DFT results

AuScSn2O6 in Pmm2, No. 25 (at a pressure of 10 GPa) was studied in DFT-PBEsol, where its cell parameter a equals 3.863 angstrom, its b equals 7.911 angstrom, its lattice parameter c equals 3.972 angstrom, its mass per unit volume equals 7.870 g/cm^3, its mean nearest-neighbour distance equals 2.026 angstrom and its shortest Au–neighbor distance in the first coordination shell equals 2.279 angstrom.
Within DFT-PBE, NaCuCl2 in P3m1 is found to have a volume of 24.4 Å³ per atom.
Within PET-MAD-S 1.6 (machine-learned potential), Ba3ZrTi2O9 in Amm2, No. 38 (-3% axial strain in the [100] direction) is found to have a strain energy of 8.981 meV/atom and a uniaxial stress σ (positive in tension) of -6.742 GPa.
Within PW91, VN in P63/mmc is found to have a DOS near E_F (about ±0.2 eV) of 0.392 states/eV per atom, an average Fermi velocity of 2.658 10⁵ m/s and a ΔE relative to the WC-type structure of 97.70 meV/atom.
Within DFT-PBEsol, LiBe2BO3F2 in R32, No. 155 is found to have a ΔH_f of -2.76 eV/atom.
Within PBE+D3(BJ), Sn2PtS5Se in P3m1 (-0.5% uniaxial strain along [0001]) (remark: doubtful) is found to have a m_h* (harmonic average over directions) of 1.188 m0.
Within DFT-PBE, CdZnSeTe in R3m (+0.8% biaxial strain in the (0001) plane) is found to have a cell parameter a of 4.403 angstrom, a lattice parameter c of 21.24 angstrom, a mass per unit volume of 5.368 g/cm^3, a mean nearest-neighbour distance of 2.585 angstrom, a shortest Te–neighbor distance in the first coordination shell of 2.686 angstrom and a maximum first-shell bond length around tellurium of 2.847 angstrom.
Sb2Te3 in R-3m, No. 166 was studied in revPBE+D3, where its bulk modulus K equals 30 GPa. When it is measured, the bulk modulus is 40 GPa (equation of state with B' = 4.0).
HfZrN2 in R-3m, No. 166 (biaxially strained by -2.25% in the (0001) plane) was studied in DFT-r2SCAN, where its DOS near E_F (about ±0.2 eV) equals 0.280 states/eV per atom and its average Fermi velocity equals 8.524 10⁵ m/s.
Within DFT-r2SCAN, Al4PSbAs2 in I-4, No. 82 (biaxially strained by +1.6% in the (110) plane) is found to have a volume of 24.3 Å³ per atom.
BaCaFe2O6 in P4/mmm was studied in DFT-PBE, where its DOS near E_F (about ±0.2 eV) equals 0.227 states/eV per atom, its DOS spin polarization near E_F equals -25.97 % and its maximum atom-resolved spin moment equals 2.959 Bohr magnetons.
Within r2SCAN+D3(BJ), LaLuAl2O6 in I-42m (at 3 GPa) is found to have a m_h* (harmonic average over directions) of 1.120 m0.